tetragonal As₂O₃ (diarsenic trioxide) in P4₁22, no. 91 by r2SCAN+D4 → formation energy -1.12 eV/atom [measured: As2O3 (phase not stated): formation enthalpy = -657 kJ/mol (298 K)]
Y2GaAs in Cmcm by r²SCAN → magnetic moment 0.00 μB/atom
Li2PdAl in F-43m by GGA-PBE → volume 14.2 Å³/atom [measured: volume = 13.72 Å³/atom (diffraction)]
Sr2Co2GaC in Immm by r²SCAN → largest atomic moment 1.12 μB, magnetisation 0.00 T, size of the spin polarisation at Fermi level 0.0 %, lead of parallel spins over the best other order -78 meV per magnetic atom
orthorhombic TiNa₂O₃ in Imm2, no. 44 by r2SCAN+rVV10 → density 3.44 g/cm³, energy above competing phases 32 meV/atom, cohesive energy 5.29 eV/atom [measured: TiNa2O3 (phase not stated): density = 3.19 g/cm³]
DySBr in R-3m by GGA-PBE → density 4.86 g/cm³ [measured: DySBr (FeOCl type, Pmmn): density = 5.24 g/cm³ (X-ray density)]
Li2(OH)Cl in Cmcm by HSE06 → calculated least direct gap 7.08 eV
hexagonal BaSb₂O₆ (barium metaantimonate) in P6₃/mcm, no. 193 by r²SCAN → formation energy -2.08 eV/atom
hexagonal Co₈Ba₈O₂₃ in P6₃/mmc, no. 194 by r2SCAN+U → formation energy -1.98 eV/atom
cubic Mg₂SiS₄ in Fd3̄m, no. 227 by HSE06 → calculated least direct gap 2.24 eV
1H-AlCaSi by r2SCAN+rVV10 → formation energy -0.45 eV/atom
cubic InTl₂NaF₆ in Fm3̄m, no. 225 by HSE06 → calculated least direct gap 5.49 eV
Ba2(NO3)(OH)3 in P-62m by GGA-PBE → calculated least direct gap 2.92 eV
hexagonal BaAl₂O₄ (barium aluminum oxide) in P6̄2c, no. 190 by r²SCAN → magnetic moment 0.00 μB/atom
cubic MnVCs₂H₆ in Fm3̄m, no. 225 by r²SCAN → formation energy -0.09 eV/atom
TlEuI3 in Cmcm by r2SCAN+rVV10 (remark: the magnetic order is undecided) → largest atomic moment 6.92 μB, magnetisation 0.40 T, lead of parallel spins over the best other order 0.0 meV per magnetic atom
monoclinic Mn₃BaS₄ in P2/c, no. 13 by GGA-PBE → largest atomic moment 3.63 μB, magnetisation 0.00 T
monoclinic Fe₂Na₂SeS₃ in P2₁, no. 4 by r²SCAN → largest atomic moment 3.42 μB, magnetisation 0.00 T, lead of parallel spins over the best other order -495 meV per magnetic atom
hexagonal Tl₃Hg₃MgNa₂ in P6₃/mcm, no. 193, no spin by r²SCAN → volume 25.8 Å³/atom
orthorhombic CN₂S₂F₂ in Fmm2, no. 42 by r2SCAN+D4 → formation energy -0.34 eV/atom
tetragonal Ga₈In₂Co₉ in P4/mmm, no. 123 by r²SCAN → volume 12.7 Å³/atom
tetragonal Bi₂ZnTiO₆ (bismuth zinc titanate) in P4mm, no. 99 by an optimally tuned hybrid with spin-orbit coupling → calculated band gap 2.10 eV
tetragonal PTeO₄F in P4/n, no. 85 by r²SCAN → electronic permittivity by r2SCAN 3.09
tetragonal FeW₆P₂ in P4̄m2, no. 115 by r²SCAN → largest atomic moment 1.39 μB, magnetisation 0.00 T, size of the spin polarisation at Fermi level 0.0 %, lead of parallel spins over the best other order -3 meV per magnetic atom
NbBr4 in C2/m by HSE06 → calculated least direct gap 1.86 eV
cubic CuS (cupric sulfide) in F4̄3m, no. 216 by r²SCAN → magnetic moment 0.00 μB/atom
CaAuP in P63/mmc by GGA-PBEsol → density 7.33 g/cm³, states at Fermi level 0.118 per eV per atom
cubic Zn₂PbO₄ in Fd3̄m, no. 227 by r²SCAN → density 7.84 g/cm³, energy above competing phases 48 meV/atom, cohesive energy 3.75 eV/atom, states at Fermi level 0.03 per eV per atom
YFe2N2 in P-3m1, double counting: fixed, kelvin: 600 by PBEsol+DMFT at 600 K with a fixed double counting → magnetic ions' share of the states at the poorer edge of the gap by DMFT, taken as 0 if there is no gap or a wide band sets it 0.0 %, mean lasting moment of the Fe atoms by DMFT 2.7 μB
tetragonal HgLi₃ in I4/mmm, no. 139 by r²SCAN → density 5.31 g/cm³, energy above competing phases 5 meV/atom, cohesive energy 1.58 eV/atom, states at Fermi level 0.26 per eV per atom
hexagonal InMg₃ in P6₃/mmc, no. 194 by r²SCAN → density 3.51 g/cm³, energy above competing phases -6 meV/atom, cohesive energy 1.99 eV/atom, states at Fermi level 0.43 per eV per atom
CrSbO4 in P21/c by a learned potential, on a structure that the potential relaxed and DFT didn't → volume by a learned potential, on a structure that it relaxed and DFT didn't 11.47 Å³ per atom, formation energy by a learned potential, on a structure that it relaxed and DFT didn't -1.891 eV per atom, energy above rivals by a learned potential, on a structure that it relaxed and DFT didn't 89 meV per atom